DFT results

- HgZn3S3Se (space group No. 156): Stillinger-Weber (force field) elastic stiffness coefficient c44 26.64 GPa
- ZrHfO4 (space group P-4m2), at 3 GPa: PET-OMAD-S (machine-learned potential) (remark: without LO-TO splitting) highest phonon wavenumber at q = 0 (without LO–TO splitting) 653 cm^-1
- cristobalite-like GeSe2 (space group No. 122): LDA average volume per atom 25.0 Å³ per atom
- YTaO4 (space group P-4m2), at 4 GPa: LDA computed min. direct gap 2.820 eV; vs lab value: YTaO4 (C2/c) at ambient pressure: band gap 5.0 eV (transmittance)
- Fe2CoPt2 (space group No. 107): PET-OMat-S (machine-learned potential) G_VRH 62.15 GPa, Young's modulus (Voigt–Reuss–Hill average) 168.1 GPa, elastic stiffness coefficient c11 293.4 GPa, elastic stiffness coefficient c12 88.10 GPa, elastic stiffness coefficient c13 179.2 GPa, elastic stiffness coefficient c33 234.4 GPa
- Mn2NiCdSb2 (space group No. 160), -1% biaxial strain in the (10-10) plane: MACE-MPA-0 (machine-learned potential) average volume per atom 21.4 Å³ per atom
- In2GaAlAs4 (space group No. 25), -2.4% biaxial strain in the (100) plane, other dimensions held: PBE+D4 electron effective mass 0.05 m_e
- Ni7AuIn4 (space group No. 10): LDA N(E) within ~0.4 eV of EF 0.706 states/eV per atom
- hexagonal Ge2Sb2Te5, at 4.5 GPa: LDA average volume per atom 26.1 Å³ per atom
- La3Co5HfO14 (space group No. 1): PBE+U computed band gap on the k-point mesh, which may exceed the true gap (0 if below 0.1 eV) 1.26 eV
- AlNO4 (space group No. 152), +1.5% shear strain between [0001] and [1-100]: GLLB-SC electron effective mass 0.65 m_e
- NaCuHg (space group No. 187): GGA-PBE elastic stiffness coefficient c44 13.36 GPa, νH 0.309, polycrystalline longitudinal sound velocity 2.438 km/s, vt (polycrystal) 1.281 km/s, Debye temperature (elastic) 153.2 K
- Ge2SbGaTe5 (space group No. 156), +1.6% biaxial strain in the (0001) plane: rev-vdW-DF2 lattice strain Δd/d0 of the (0001) planes -1.892 %
- Ti3Co5 (space group No. 229): PW91 N(E) within ~0.2 eV of EF 1.414 states/eV per atom, spin polarization near the Fermi level -52.53 %, largest local spin magnetic moment μ_spin 0.797 Bohr magnetons
- MoCo2B4 (space group No. 71): PET-OMat-S (machine-learned potential) average volume per atom 8.2 Å³ per atom; vs lab value: volume 8.34 Å³/atom (diffraction)
- GeBiSbTe4 (space group No. 160): GGA-PBEsol length of lattice vector a 4.269 angstrom, lattice parameter c 39.60 angstrom, calculated density 7.282 g cm⁻³, avg. NN distance rNN 2.991 angstrom, shortest center-to-vertex distance in the Te coordination polyhedron 2.879 angstrom, longest Te–neighbour distance in the first coordination sphere 3.374 angstrom